First-principles data

Formula & Space group & Case & Method & Remark & Result & experiment \\
\hline
Hg5SSeTe3 & R3m & -1% uniaxial strain along [0001] & PBEsol & - & volume 31.3 Å^3/atom & - \\
Ba$_{3}$CaMg$_{2}$ intermetallic & No. 123 & - & PBEsol & - & electron-phonon resistivity at 300 K 60.1 μΩ-cm & - \\
cubic perovskite calcium titanium oxide & - & - & r²SCAN & - & computed smallest valence-to-conduction band gap at the same k-point 2.796 eV & CaTiO3 (orthorhombic perovskite, Pnma): smallest direct gap = 3.5 eV (Gamma-Gamma, approximate) \\
V$_{3}$Mo$_{3}$Al$_{2}$C$_{4}$ (vanadium molybdenum aluminum carbide) & No. 164 & - & HISS & - & volume 11.3 Å^3/atom & - \\
Mg$_{2}$ZnAl$_{6}$ intermetallic & No. 12 & - & PBEsol & - & volume 18.2 Å^3/atom & - \\
Au3In & Pm-3m & - & PET-OMat-S (machine-learned potential) & - & volume 19.0 Å^3/atom & Au3In (Pmmn): volume = 17.98 Å³/atom (diffraction) \\
BeScAlSe4 & I-4 & - & BEEF-vdW & - & electron effective mass 0.98 mₑ & - \\
LaCuGaAl$_{2}$ intermetallic & No. 44 & - & r²SCAN & - & density 5.589 g/cc; average nearest-neighbor distance 2.598 Å; lattice constant a 4.271 Å; b lattice parameter 4.306 Å; cell parameter along the c axis 10.54 Å; average nearest-neighbor distance at the 5-coordinate Cu site 2.461 Å & - \\
MoVS$_{2}$Se$_{2}$ & No. 187 & - & BEEF-vdW & doubtful: it relaxed to a cell whose proportions differ from the given one's by over 8% & volume 20.7 Å^3/atom & - \\
FrCs4HBr4 & I4/m & +3% uniaxial strain along [100] & r²SCAN+rVV10 & - & E$_{strained}$ − E$_{unstrained}$ 2.028 meV/atom; longitudinal stress in uniaxial tension (+) or compression (−) 0.477 GPa & - \\
L12 MnPt$_{3}$ & No. 221 & (111)-plane biaxial strain: +2% & r²SCAN & - & density of states N(E) averaged over approximately E$_{F}$ ± 0.2 eV 0.731 states/eV per atom; mean Fermi speed 4.607 10⁵ m/s; spin polarization near E$_{F}$ 16.82 %; highest spin magnetic moment among all atomic sites 4.168 μB; E$_{strained}$ − E$_{unstrained}$ 14.46 meV/atom; mean in-plane stress (negative in compression) 7.260 GPa & unstrained MnPt3 (Cu3Au type, Pm-3m): ordered moment = 3.6 μB (for Mn, 77 K, atomically ordered) \\
Pb$_{6}$ZnSe$_{7}$ (lead zinc selenide) & No. 139 & - & HSE06 & - & computed E$_{g}$ 1.09 eV & - \\